Formula; Space group; System; Functional; Remark; Result; measured
HfTiNb2N4; P2/m, #10; -; r2SCAN meta-GGA; -; density of states N(E) averaged over approximately EF ± 0.2 eV 0.395 states/eV per atom; -
Ti4C3N; R-3m; on the lattice of Hf4C3N; WC; -; density of states N(E) averaged over approximately EF ± 0.2 eV 0.242 states/eV per atom; -
L12 AgAu3; Pm-3m; +0.5% biaxial strain in the (001) plane; DFT (PBE); -; "density of states N(E) averaged over approximately EF ± 0.2 eV 0.261 states/eV per atom; mean Fermi speed 10.09 10⁵ m/s"; -
Hg5STe4; I4/mmm, #139; -; revTPSS; -; density of states N(E) averaged over approximately EF ± 0.2 eV 0.573 states/eV per atom; -
Y2PtZn; P4/mmm; -0.5% biaxial strain in the (001) plane; DFT (PBE); -; "density of states N(E) averaged over approximately EF ± 0.2 eV 0.596 states/eV per atom; mean Fermi speed 4.437 10⁵ m/s; ΔE vs. the undeformed cell 0.579 meV/atom; average in-plane stress (tensile positive) -0.689 GPa"; -
MnCoNi6; P4/mmm, #123; +3% uniaxial strain parallel to [001]; DFT (PBE); -; "density of states N(E) averaged over approximately EF ± 0.2 eV 1.151 states/eV per atom; degree of spin polarisation around EF -65.81 %; maximum spin magnetic moment on a single atom 3.389 Bohr magnetons; ΔE vs. the undeformed cell 5.044 meV/atom; longitudinal stress in uniaxial tension (+) or compression (−) 4.767 GPa"; -
LiSb2GaSe5; P3m1, #156; -; PW91; -; density of states N(E) averaged over approximately EF ± 0.2 eV 0.198 states/eV per atom; -
Nb3RuCN2; I4mm; at 6 GPa; DFT (PBEsol); -; density of states N(E) averaged over approximately EF ± 0.2 eV 0.551 states/eV per atom; -
PdCo2Si6; P-3m1; -4.5% biaxial strain in the (10-10) plane; DFT-LDA; -; "density of states N(E) averaged over approximately EF ± 0.2 eV 0.247 states/eV per atom; ΔE vs. the undeformed cell 32.71 meV/atom; average in-plane stress (tensile positive) -9.738 GPa"; -
TiNb; Cmmm; +3% biaxial strain in the (010) plane; DFT-LDA; -; "density of states N(E) averaged over approximately EF ± 0.2 eV 1.860 states/eV per atom; mean Fermi speed 3.402 10⁵ m/s"; -
VSi; Cmmm, #65; -; DFT (PBE); -; "density of states N(E) averaged over approximately EF ± 0.2 eV 0.727 states/eV per atom; mean Fermi speed 4.507 10⁵ m/s"; -
ZrTiSi4; Amm2, #38; -; DFT (PBE); -; density of states N(E) averaged over approximately EF ± 0.2 eV 0.227 states/eV per atom; -
LaRu2P2; I4/mmm; +2.4% biaxial strain in the (110) plane; BLYP; -; "density of states N(E) averaged over approximately EF ± 0.2 eV 0.665 states/eV per atom; ΔE vs. the undeformed cell 14.72 meV/atom; average in-plane stress (tensile positive) 4.896 GPa"; -
Ga2AlBi3; P-3m1, #164; -; DFT (PBEsol); doubtful: the k-mesh, or the interpolation on it, may be too coarse; density of states N(E) averaged over approximately EF ± 0.2 eV 0.525 states/eV per atom; -
WMoO5; Amm2, #38; -; LAK; -; density of states N(E) averaged over approximately EF ± 0.2 eV 0.293 states/eV per atom; -
Cr3B4; Immm, #71; +2% equibiaxial strain in (001); r2SCAN+rVV10; -; density of states N(E) averaged over approximately EF ± 0.2 eV 0.683 states/eV per atom; -
rhombohedral Sb; R-3m; -; MS2; doubtful; density of states N(E) averaged over approximately EF ± 0.2 eV 0.112 states/eV per atom; -
RuCoPtNi; Pmmm; -; LAK; not the ground state; "density of states N(E) averaged over approximately EF ± 0.2 eV 0.355 states/eV per atom; mean Fermi speed 5.660 10⁵ m/s; degree of spin polarisation around EF -13.52 %; maximum spin magnetic moment on a single atom 2.218 Bohr magnetons"; -
Hf2Li; I4/mmm, #139; -; DFT (PBEsol); -; "density of states N(E) averaged over approximately EF ± 0.2 eV 0.553 states/eV per atom; mean Fermi speed 4.232 10⁵ m/s; Hill-averaged shear modulus GH 30.40 GPa; polycrystalline Young's modulus (Hill) 75.13 GPa; elastic constant C11 149.0 GPa; elastic constant C12 18.16 GPa"; -
TiIr2NiSi4; Pm, #6; -; PW91; -; density of states N(E) averaged over approximately EF ± 0.2 eV 0.561 states/eV per atom; -
ZrTiN2; P4/mmm, #123; -; WC; -; "density of states N(E) averaged over approximately EF ± 0.2 eV 0.403 states/eV per atom; mean Fermi speed 7.525 10⁵ m/s"; -
Fe2Pt3Ni3; Pmm2, #25; -; DFT (PBE); -; "density of states N(E) averaged over approximately EF ± 0.2 eV 0.834 states/eV per atom; degree of spin polarisation around EF -55.71 %; maximum spin magnetic moment on a single atom 3.041 Bohr magnetons"; -
NbRu2Co; P4/mmm, #123; -; WC; -; "density of states N(E) averaged over approximately EF ± 0.2 eV 1.078 states/eV per atom; mean Fermi speed 4.071 10⁵ m/s"; -
γ-TiCu; P4/nmm; at 12 GPa; DFT (PBEsol); -; "density of states N(E) averaged over approximately EF ± 0.2 eV 0.557 states/eV per atom; mean Fermi speed 4.047 10⁵ m/s; Tm 1393 K"; TiCu (P4/nmm) at ambient pressure: melting point 1257 K (thermal analysis)